How well do first-principles methods describe α-Al2O3 (R-3c)?

### C44
| source | value | notes |
|---|---|---|
| vdW-DF2 | 118 GPa | calculated |
| r²SCAN | 150 GPa | calculated |
| r²SCAN+D3 | 155 GPa | calculated |
| DFT-LDA | 152 GPa | calculated |
| LAK | 154 GPa | calculated |
| SevenNet-l3i5 (machine-learned potential) | 127.8 GPa | calculated |
| GGA-PBEsol | 141 GPa | calculated |
| optB86b-vdW | 141 GPa | calculated |
| PBE0 | 149 GPa | calculated |
| rVV10 | 127 GPa | calculated |
| GGA-PBE | 130.7 GPa | calculated |
| PET-MAD-S 1.6 (machine-learned potential) | 141.2 GPa | calculated |
| HSE06+D3 | 160 GPa | calculated |
| HSE | 149 GPa | calculated |
| expt. | 147 GPa | trigonal, single crystal, 298 K, adiabatic |
| expt. | 145 GPa | sapphire, single crystal |
| expt. | 146.8 GPa | corundum, 298 K |

### Lattice constant c
| source | value | notes |
|---|---|---|
| HSE06+D3 | 12.89 Å | calculated |
| r²SCANh | 12.96 Å | calculated |
| GGA-PBE | 13.12 Å | calculated |
| vdW-DF2 | 13.25 Å | calculated |
| HSE | 12.98 Å | calculated |
| r²SCAN0 | 12.91 Å | calculated |
| r²SCAN+rVV10 | 12.97 Å | calculated |
| PBE0 | 12.98 Å | calculated |
| r²SCAN+D4 | 12.96 Å | calculated |
| revPBE+D3 | 13.03 Å | calculated |
| GGA-PBEsol | 13.01 Å | calculated |
| revTPSS | 13.04 Å | calculated |
| r²SCAN | 12.99 Å | calculated |
| DFT-LDA | 12.89 Å | calculated |
| expt. | 12.96 Å | corundum |
| expt. | 12.97 Å | corundum, hexagonal axes |
| expt. | 12.991 Å | hexagonal, single crystal |
| expt. | 12.91 Å | - |

### Lattice constant a
| source | value | notes |
|---|---|---|
| GGA-PBEsol | 4.775 Å | calculated |
| r²SCAN+rVV10 | 4.752 Å | calculated |
| BLYP | 4.833 Å | calculated |
| RPBE | 4.843 Å | calculated |
| MS2 | 4.758 Å | calculated |
| DFT-LDA | 4.729 Å | calculated |
| BEEF-vdW | 4.813 Å | calculated |
| optB86b-vdW | 4.791 Å | calculated |
| SCAN | 4.749 Å | calculated |
| PBE0 | 4.753 Å | calculated |
| GGA-PBE | 4.809 Å | calculated |
| r²SCAN | 4.756 Å | calculated |
| HSE | 4.754 Å | calculated |
| HSE06+D3 | 4.722 Å | calculated |
| expt. | 4.763 Å | sapphire |
| expt. | 4.758 Å | α |

### Bulk modulus
| source | value | notes |
|---|---|---|
| r²SCANh | 263 GPa | calculated |
| r²SCAN | 256 GPa | calculated |
| DFT-LDA | 258 GPa | calculated |
| revTPSS | 242 GPa | calculated |
| AFQMC on the volume (with the RPA's size correction and r²SCAN's curve) | 250 GPa | calculated |
| GGA-PBE | 230 GPa | calculated |
| rev-vdW-DF2 | 239 GPa | calculated |
| PET-OMAD, Reuss's bound at 300 K, on a structure that the potential relaxed and DFT didn't | 226 GPa | calculated |
| PBE0 | 258 GPa | calculated |
| SCAN | 262 GPa | calculated |
| PET-OMat, Reuss's bound at 300 K, on a structure that the potential relaxed and DFT didn't | 221 GPa | calculated |
| HSE06+D3 | 268 GPa | calculated |
| HSE | 258 GPa | calculated |
| AM05 | 241 GPa | calculated |
| expt. | 252 GPa | corundum |

### Lattice thermal conductivity at 300 K
| source | value | notes |
|---|---|---|
| Boltzmann equation in PBEsol | 34.68 W/(m K) | calculated |
| r²SCAN | 36 W/(m K) | calculated |
| Boltzmann equation in PET-MAD, on a structure that the potential relaxed and DFT didn't, by the Boltzmann equation in a learned potential | 31.28 W/(m K) | calculated |
| Boltzmann equation in r²SCAN | 35.85 W/(m K) | calculated |
| Boltzmann equation in the hybrid HSE06 | 35.72 W/(m K) | calculated |
| Boltzmann equation in r²SCAN+rVV10 | 37.89 W/(m K) | calculated |
| Boltzmann equation in the hybrid HSE06, by the Boltzmann equation in HSE06 | 35.72 W/(m K) | calculated |
| Slack's formula on r²SCAN's elastic constants | 52.6 W/(m K) | calculated |
| expt. | 30 W/(m K) | thermal conductivity, sapphire (α), 300 K |

### C11
| source | value | notes |
|---|---|---|
| optB86b-vdW | 466 GPa | calculated |
| vdW-DF-cx | 467 GPa | calculated |
| BEEF-vdW | 453 GPa | calculated |
| BLYP | 439 GPa | calculated |
| PBE0 | 500 GPa | calculated |
| AM05 | 467 GPa | calculated |
| GGA-PBEsol | 466 GPa | calculated |
| DFT-LDA | 494 GPa | calculated |
| r²SCANh | 513 GPa | calculated |
| revPBE | 433 GPa | calculated |
| HSE | 500 GPa | calculated |
| r²SCAN | 500 GPa | calculated |
| HSE06+D3 | 519 GPa | calculated |
| GGA-PBE | 448.2 GPa | calculated |
| expt. | 497 GPa | trigonal, single crystal, 298 K, adiabatic |
| expt. | 495 GPa | sapphire (corundum), 298 K |
| expt. | 496.8 GPa | sapphire, single crystal, 293 K, synthetic, ultrasonic |

### Grüneisen parameter at 300 K
| source | value | notes |
|---|---|---|
| r²SCAN, quasi-harmonic to first order | 1.36 | calculated |
| r²SCAN | 1.36 | calculated |
| first-order quasi-harmonic phonons in HSE06 (with r²SCAN's k-mesh correction) | 1.35 | calculated |
| a learned potential, quasi-harmonic to first order, on a structure that the potential relaxed and DFT didn't | 1.32 | calculated |
| expt. | 1.34 | 300 K, from measured expansion |

### Cohesive energy
| source | value | notes |
|---|---|---|
| the RPA on formation and cohesion (on PBEsol's orbitals) | 6.05 eV/atom | calculated |
| diffusion Monte Carlo on cohesion (with LDA's fixed nodes) | 6.46 eV/atom | calculated |
| AFQMC on cohesion (with the RPA's size correction) | 6.469 eV/atom | calculated |
| the RPA on formation and cohesion (on r²SCAN's orbitals) | 6.17 eV/atom | calculated |
| GGA-PBE | 6.23 eV/atom | calculated |
| r²SCAN | 6.45 eV/atom | calculated |
| r²SCAN+rVV10 | 6.58 eV/atom | calculated |
| expt. | 731 kcal/mol, or 6.34 eV per atom | corundum |
| expt. | 6.342 eV per atom | hexagonal, 0 K |

### Formation energy
| source | value | notes |
|---|---|---|
| PBEsol+D3(BJ) | -3.276 eV/atom | calculated |
| MACE-MPA-0+D3(BJ) (machine-learned potential) | -3.262 eV/atom | calculated |
| DFT-LDA | -3.492 eV/atom | calculated |
| r²SCAN+D4 | -3.362 eV/atom | calculated |
| vdW-DF2 | -3.35 eV/atom | calculated |
| PBE0 | -3.171 eV/atom | calculated |
| GGA-PBEsol | -3.106 eV/atom | calculated |
| B3LYP | -3.365 eV/atom | calculated |
| HSE | -3.153 eV/atom | calculated |
| SevenNet-0 (machine-learned potential) | -3.045 eV/atom | calculated |
| GGA-PBE | -2.982 eV/atom | calculated |
| the RPA on formation and cohesion (on r²SCAN's orbitals) | -3.41 eV/atom | calculated |
| MACE-MPA-0 (machine-learned potential) | -3.169 eV/atom | calculated |
| r²SCAN | -3.308 eV/atom | calculated |
| expt. | -400.4 kcal/mol, or -3.473 eV/atom | formation enthalpy, α, 298.16 K |

### Density
| source | value | notes |
|---|---|---|
| r²SCAN0 | 4.07 g/cm³ | calculated |
| rev-vdW-DF2 | 3.91 g/cm³ | calculated |
| DFT-LDA | 4.043 g/cm³ | calculated |
| r²SCAN+rVV10 | 4 g/cm³ | calculated |
| HSE | 4 g/cm³ | calculated |
| GGA-PBEsol | 3.954 g/cm³ | calculated |
| r²SCANh | 4.02 g/cm³ | calculated |
| GGA-PBE | 3.868 g/cm³ | calculated |
| PBE0 | 4 g/cm³ | calculated |
| r²SCAN+U | 3.99 g/cm³ | calculated |
| r²SCAN | 3.99 g/cm³ | calculated |
| expt. | 4 g/cm³ | hexagonal |
| expt. | 3.98 g/cm³ | ceramic, sintered |
| expt. | 3.96 g/cm³ | ceramic, sintered |